Computed values

When triclinic NiTa2Te2O10 in P-1 is calculated with hybrid DFT (HSE06), the highest Ni on-site moment magnitude within atom-centered spheres is 1.73 Bohr magnetons.

We ran DFT (r2SCAN) on tetragonal Ti-Ir-Ga compound TiIrGa5 in P4/mmm and found that its elastic stiffness constant C11 is 197 GPa, its elastic stiffness constant C12 is 61.9 GPa, its elastic stiffness constant C13 is 99.7 GPa, its elastic stiffness constant C33 is 196 GPa, its elastic stiffness constant C44 is 41.3 GPa and its elastic stiffness constant C66 is 25.3 GPa.

We ran r2SCAN+rVV10 on trigonal Lu2CI2 in P-3m1 and found that its formation enthalpy is -1.2 eV atom⁻¹.

We ran DFT (r2SCAN) on TiNb14Al in P4/mmm and found that its bandwidth of hyperbolic dispersion is 0.00 eV and its mean interband ε″ (800–2500 nm) is 55.

When hexagonal Mg4Rh2GeSi in P-6m2 is calculated with DFT (r2SCAN), the mean atomic volume is 17 Å^3/atom.

When tetragonal Hf-Pd-Al compound HfPd14Al in P4/mmm is calculated with DFT (r2SCAN), the calculated fundamental gap including spin–orbit effects is 0.00 eV.

Experimentally, C2H2O4 (P21/c) has a volume of 9.77 Å³/atom (264 K, diffraction). When C2H2O4 in P21/c is calculated with r2SCAN+rVV10, the mean atomic volume is 9 Å^3/atom.

When monoclinic Fe-Ni-Pt compound Fe4NiPt3 in C2/m is calculated with DFT (r2SCAN), the μ_0M_s is 1.57 T and the Fermi-level spin polarization is -57 %.

We ran DFT (r2SCAN) on Sr2Ag7In12 in P-6 and found that its free-carrier plasma frequency is 3.86 eV, its Fermi velocity v_F (rms) is 6.02 ×10⁵ m/s, its ρ_0λ product is 21.4 ×10⁻¹⁶ Ω m², its lowest free-carrier plasma energy is 3.32 eV, its highest plasma frequency ω_p in any direction is 4.76 eV and its best-axis ρλ is 14.9 ×10⁻¹⁶ Ω m².

When triclinic strontium tin telluride SrSn4Te6 in P1 is calculated with hybrid DFT (HSE06), the calculated E_g^dir is 0.79 eV, the calculated fundamental gap including spin–orbit effects is 0.32 eV and the calculated minimum direct band gap with spin-orbit coupling is 0.70 eV.

When monoclinic SrICl in P21/m is calculated with r2SCAN+rVV10, the DOS effective mass m_d* of the conduction band is 1.8 m₀, the 300 K effective density of conduction-band states N_C is 6e+19 cm^-3, the energy offset of the second conduction band from the first is 0.06 eV, the hole effective mass is 1.6 m₀, the density of states effective mass of holes is 2.3 m₀ and the valence-band effective DOS at 300 K is 8.7e+19 cm^-3.

We ran DFT (r2SCAN) on cubic Ti-Fe-Pt-Al compound TiFePtAl in F-43m and found that its max. atomic-sphere spin moment m_s is 1.96 Bohr magnetons.